Within r²SCAN, Ti3O3N2 (space group Cmcm) is found to have an absolute ratio of negative- to positive-Grüneisen mode contributions to thermal expansion at 300 K, calculated with r²SCAN of 2 % and a mean linear thermal expansion coefficient at 300 K within the full quasi-harmonic approximation (r2SCAN) of 6.5 ×10⁻⁶ K⁻¹.
Within AMSET without the carriers' screening of phonons (r2SCAN's bands fitted to HSE06's, with spin-orbit coupling), ZnAlSbTe (space group R3m) is found to have a p-type carrier mobility at 900 K computed with AMSET of 39 cm² V⁻¹ s⁻¹, an AMSET power factor S²σ at optimal hole doping at 900 K of 22.5 μW/(cm K²), an AMSET thermopower at 900 K for 10¹⁹ cm⁻³ hole doping of 400 μV K⁻¹, a figure of merit zT at 900 K and optimal hole doping, using an assumed value of κ_l of 1.07, an AMSET hole mobility along the second-best axis at 900 K of 45 cm² V⁻¹ s⁻¹ and a hole POP scattering rate at 900 K (undoped crystal) of 78.8 per ps.
CdCN₂ (space group P6₃/mmc) was studied in HSE06, where its computed electronic band gap equals 3.47 eV.
CuMn₂P₂N₅ (space group Cmc2₁) was studied in HSE06, where its computed electronic band gap equals 3.30 eV.
MgMnPd (space group P4/mmm) was studied in r²SCAN, where its magnetic moment per atom equals 0.00 μB per atom.
Ca₂YCu₂Si₂S (space group R3̄m) was studied in phonons alone in r2SCAN, at 300 K, where its electron MFP at 300 K (r²SCAN, incl. SOC correction if any) equals 10.8 nm and its r2SCAN electron-phonon resistivity at 300 K, SOC-corrected where applicable equals 25.43 μΩ-cm.
GeSiO4 (space group I-4) was studied in HSE06, where its ΔE_f equals -2.30 eV per atom.
Within GGA-PBEsol, the (101̄2) facet of TiTaN₂ (space group P6₃/mmc) is found to have a workfunction of 3.97 eV.
BaSiO₃ (space group P2₁2₁2₁) was studied in DD-r2SCANH with spin-orbit coupling, where its lowest direct band-to-band transition energy minus band gap in DD-r2SCANH equals 0.13 eV.
trirutile V₂WO₆ was studied in Boltzmann equation in r2SCAN+U, where its proportion of κ_lat due to intermode phonon tunnelling at 300 K (Boltzmann transport, r²SCAN+U) equals 5.60 % and its mean fractional linewidth ⟨Γ/ω⟩ at T = 300 K from the r2SCAN+U phonon Boltzmann equation equals 1.88 %.
Ba₃Ir₃Al₂ (space group P6̄2m) was studied in vdW-DF3-opt2, where its ΔE_f equals -0.23 eV per atom.
Within perturbation theory (r2SCAN), AgCu2AsS4 (space group I-42m) is found to have an electronic dielectric constant supplied to AMSET of 12.0.
Within r2SCAN+rVV10, the (001) facet of ordered W₀.₅Mo₀.₅SeS (space group Pmc2₁) is found to have a γ_surf of 0.21 J/m^2.
Within Boltzmann equation in r2SCAN, Be₇SiN₆ (space group Pmm2) (temperature: 300) is found to have a mean phonon thermal conductivity at 300 K calculated with the r2SCAN functional of 37.3 W/mK, a smallest principal value of the lattice thermal conductivity tensor at 300 K from the Boltzmann transport equation with r²SCAN of 25.98 W/mK, a κ_L,max/κ_L,min at 300 K (r2SCAN, BTE) of 2.00, an average phonon linewidth-to-frequency ratio at 300 K from the Boltzmann transport equation with r2SCAN of 0.85 % and a relative coherence contribution to the lattice thermal conductivity at 300 K (BTE, r2SCAN) of 1.56 %.
Zr5Si4 (space group P41212) was studied in r²SCAN, where its shear modulus of elasticity equals 89 GPa and its E-modulus equals 221 GPa.
ScIrSe₃ (space group P2₁/c) (NM calculation) was studied in r2SCAN+rVV10, where its ΔE_f equals -1.01 eV per atom.
The (310) facet of GeB₂As₄O₁₁ (space group C2) was studied in r²SCAN, where its γ_surf equals 0.58 J/m^2.
Within r2SCAN+rVV10, K3BiTe3 (space group P213) is found to have a ΔE_f of -0.95 eV per atom.
CrRe₄N₃ (space group P6̄m2) was studied in revTPSS, where its calculated density equals 16.53 g/cm³ and its density of states at the Fermi level equals 0.57 per eV per atom.
Within r2SCAN+U, FeSbO₃ (space group Pnma) is found to have a ΔE_f of -1.42 eV per atom.
Within r²SCAN, MgNi₂Al (space group Fm3̄m) is found to have a V/N of 12.5 Å3/atom.
Within r²SCAN, the (001) facet of LuGa₂Al (space group Cmcm) is found to have a workfunction of 4.26 eV.
WCoB (space group Pnma) was studied in r²SCAN, where its V/N equals 10.1 Å3/atom. Experimentally, it has a volume of 10.20 Å³/atom (diffraction).
Pb2FeOsO6 (space group I4mm) was studied in HSE06 with independent particles, where its ion-clamped IPA dielectric constant computed on HSE06 bands equals 6.34 and its absorption coefficient α at λ = 193 nm from the HSE06 band structure equals 80.69 per μm.